Computed values

hybrid DFT (HSE06) run on Ni2CuSi (I4/mmm, #139) finished: theoretical band-gap energy = 0.00 eV
DFT (r2SCAN) run on Ti6CoSe2 (P-62m, #189) finished: theoretical band-gap energy = 0.00 eV
DFT (LDA) run on SnSTe (P2_1/c, #14) finished: theoretical band-gap energy = 0.50 eV
hybrid DFT (HSE06) run on MgTiCu2Ga2 (P-3m1, #164), on the lattice of MgScCu2Ga2 finished: theoretical band-gap energy = 0.00 eV
hybrid DFT (HSE06) run on Na3Li3TePo2 (Imm2), +0.75% uniaxial strain along [001] finished: theoretical band-gap energy = 2.50 eV
r²SCAN-L run on BaAlBO3F2 (P63/m) finished: theoretical band-gap energy = 6.78 eV [experimental value: BaAlBO3F2 (P-62c): optical gap 7.52 eV (UV absorption edge)]
hybrid DFT (HSE06) run on SnSbAs2 (Cm, #8) finished: theoretical band-gap energy = 0.00 eV
r²SCAN+rVV10 run on CoSn2 (I4/mcm) finished: theoretical band-gap energy = 0.00 eV
AM05 run on La2PtO2 (I4/mmm) finished: theoretical band-gap energy = 1.15 eV
vdW-DF2 run on GaAl2As3 (I-4m2), at 1 GPa finished: theoretical band-gap energy = 0.63 eV
evGW0@r²SCAN run on TiGeO4 (F-43m, #216) finished: theoretical band-gap energy = 7.39 eV
hybrid DFT (HSE06) run on FePd2Cu (P4/mmm, #123), +1.5% uniaxial strain along [001], other dimensions held finished: theoretical band-gap energy = 0.00 eV
DFT (PBEsol) run on Ag2AlInSeS3 (P1) finished: theoretical band-gap energy = 0.85 eV
HISS run on Zr3Sc3Ru2Au4 (I4/mmm, #139) finished: theoretical band-gap energy = 0.00 eV
BLYP run on Cd3ZnSe4 (R3m, #160), on the lattice of Cd3ZnS4 finished: theoretical band-gap energy = 0.85 eV
r²SCAN+D3(BJ)+SOC run on SrAg (Pm-3m, #221), on the lattice of SrMg finished: theoretical band-gap energy = 0.00 eV
DFT (PBEsol) run on MgGdSc2Pt2 (C2/m, #12) finished: theoretical band-gap energy = 0.00 eV
rSCAN run on SnGe2Br6 (C2/m, #12) finished: theoretical band-gap energy = 2.12 eV
hybrid DFT (HSE06) run on In2PAs (P3m1, #156) finished: theoretical band-gap energy = 0.82 eV
r²SCAN+D4 run on Au2AlBSe4 (I-4) finished: theoretical band-gap energy = 0.75 eV
hybrid DFT (HSE06) run on Li2CdGeBr6 (R3, #146), on the lattice of Li2CdSnBr6 finished: theoretical band-gap energy = 3.31 eV
GFN1-xTB (tight binding) run on BeCu2BrCl3 (Cm, #8), -1.6% biaxial strain in the (010) plane finished: theoretical band-gap energy = 3.16 eV
r²SCAN+SOC run on Pd5Sn (C2/m), -1.5% biaxial strain in the (010) plane finished: theoretical band-gap energy = 0.00 eV
HISS+SOC run on Cu2GaAlTe4 (I-42m, #121) finished: theoretical band-gap energy = 1.10 eV [experimental value: Cu2GaAlTe4 (alloy, I-42d): band gap 1.45 eV (nanostructure)]